C18H10Cl2O2S2 (P-1, #2), external pressure of 2 GPa
functional: r2SCANh
computed smallest valence-to-conduction band gap at the same k-point: 1.911 eV
experimental value: C18H10Cl2O2S2 (P-1) at ambient pressure: optical gap 2.08 eV (295 K, optical spectroscopy)